First-principles data

Experiment gives DyZn5 (P6/mmm) a volume of 17.75 Å³/atom (diffraction).
Task: estimate the r²SCAN result for DyZn5 [P6/mmm].
Answer: atomic volume 16 Å^3/atom

Q: What does r²SCAN give for a (100) slab of Al1 Nb5 [Cmmm]?
A: The surface energy per unit area is 2.2 J m⁻².

Task: estimate the r²SCAN result for monoclinic CuMnO₂.
Answer: formation energy -1.5 eV/atom

Q: What does r²SCAN+rVV10 give for Ge1 Pd1 Sc1 [P-62m]?
A: The modulus of elasticity in shear is 63 GPa and the E-modulus is 164 GPa.

Q: What does r²SCAN give for Au3 Rh3 Sc2 [Pmmm]?
A: The modulus of elasticity in shear is 73 GPa and the E-modulus is 192 GPa.

Task: estimate the r²SCAN with spin-orbit coupling, by independent particles and with the shift to HSE06's gap result for ThTe2I2 [C2/m] (gap: HSE06, wavelength: 589, thickness: 500).
Answer: spread in the absorption edge across light polarizations with SOC 0.67 eV, solar cell efficiency limit η_max at 500 nm absorber thickness including spin-orbit interaction 23.2 % and ion-clamped dielectric constant (independent-particle approximation, SOC included) 7.20

Q: What does r²SCAN give for ZrAl3C3 [P63/mmc]?
A: The rms Fermi velocity is 7.67 10⁵ m/s, the plasma frequency along the a axis is 5.15 eV, the b-axis plasma frequency is 5.15 eV and the unscreened plasma frequency along c is 1.00 eV.

Task: estimate the HSE result for Mg1 P4 Si2 Zn1 [I-4].
Answer: computed minimum vertical gap between the valence and conduction bands 1.99 eV

Task: estimate the r²SCAN result for ScVSi [P4/nmm].
Answer: D_calc 4.14 g/cm3, formation energy with respect to competing phases 2 meV atom⁻¹, atomization energy per atom 5.14 eV/atom and N(E_F) 0.50 per eV per atom

Task: estimate the ensemble Monte Carlo (on r²SCAN's valleys corrected by HSE06) result for Mg1 S2 Zn1 [Pna2₁] (bands: hse06, direction: fastest, kelvin: 300, field: 100, length: 50).
Answer: electron v_avg from x = 0 to 50 nm under an applied field of 100 kV/cm 1.61 10⁷ cm/s and μ_e along the field (Monte Carlo) 360 cm²/(V s)

Task: estimate the GGA-PBEsol result for C2 Dy1 Mo1 [Pnma].
Answer: atomic volume 13 Å^3/atom

Q: What does r²SCAN give for In2 Mg1 O4 [Pnma]?
A: The atomic volume is 12 Å^3/atom.

Q: What does r²SCAN give for Sc2 Si1 Te1 [R-3m]?
A: The MFP below which phonons contribute 50% of κ_lat at 300 K (r²SCAN, BTE) is 34.3 nm and the four-phonon scattering fraction for heat-carrying modes at 300 K from the Boltzmann transport equation with r2SCAN is 7.1 %.

Task: estimate the r²SCAN result for a (101) slab of Li1 O4 Sc3 [I4/mmm].
Answer: surface energy per unit area 1.5 J m⁻²

Task: estimate the r²SCAN+U+rVV10 result for Cl1 Cu4 F4 H4 N1 O12 P4 [P4/nmm].
Answer: largest local moment 0.75 μB, saturation magnetisation μ_0M_s 0.00 T and magnetic energy difference ΔE = E_other − E_FM (lowest-energy other order) -5 meV per magnetic atom

Task: estimate the r²SCAN result for a (11-22) slab of Ag2 Sm1 Zn3 [P6/mmm].
Answer: surface energy per unit area 1.3 J m⁻²

Q: What does r²SCAN give for Mn3 O6 Pa1 [P1]?
A: The atomic volume is 12 Å^3/atom.

Q: What does HSE give for Ba2PbCeO6 [R-3]?
A: The ε_∞ is 4.55, the lowest optical phonon frequency at Γ is 8 cm^-1 and the wavenumber of the highest vibrational mode at the Brillouin zone center with TO–LO splitting is 689 cm^-1.

Q: What does r²SCAN give for Li3 O4 Ta1 [P2/c]?
A: The total magnetic moment per atom is 0.0 μB/atom.

Task: estimate the r²SCAN result for Os2 Si2 Y1 [I4/mmm].
Answer: bulk modulus 176 GPa

Task: estimate the r²SCAN with the gap of HSE06, with independent particles result for Lu1 N4 Y3 [Cmmm].
Answer: k (film, λ = 365 nm) 0.89 and film n at 365 nm 2.62

Q: What does r²SCAN give for ZrMoSi [Pnma]?
A: The formation energy is -0.8 eV/atom.

Q: What does r²SCAN give for GaSn2Bi [I-42d] (wavelength: 555, thickness: 200)?
A: The solar-weighted absorptance of a planar surface is 52 %, the visible light transmittance of a film 200 nm thick is 0.00 %, the spectral bandwidth of optical hyperbolicity is 0.00 eV and the reflectance difference between polarizations at 555 nm is 1 points.

Q: What does r²SCAN with independent particles and HSE06's gap, at long wavelengths give for Bi7 F11 O5 [C2]?
A: The static birefringence Δn (IPA) is 0.082 and the static refractive index in the independent-particle approximation is 1.98.